{"formula": "rhombohedral ScCuO2", "case": "Mo(Sc) center, 1 in every 7 substituted", "xc": "DD-PBE0", "theoretical largest Eg near the Fermi energy [eV]": 2.640, "theoretical gap between the highest occupied and lowest unoccupied levels [eV]": 2.640, "observed": "undoped ScCuO2 (3-layer polytype, R-3m): optical gap 3.88 eV (powder, UV-vis absorption spectra)"}
{"formula": "IrCo5", "sg": "P-62m", "case": "(10-10) surface, 11.3 Å film", "xc": "HSE06 hybrid DFT", "average DOS within approximately ±0.2 eV of the Fermi level [states/eV per atom]": 0.206, "degree of spin polarisation around EF [%]": 12.69, "largest single-site spin moment (m_max) [Bohr magnetons]": 2.173}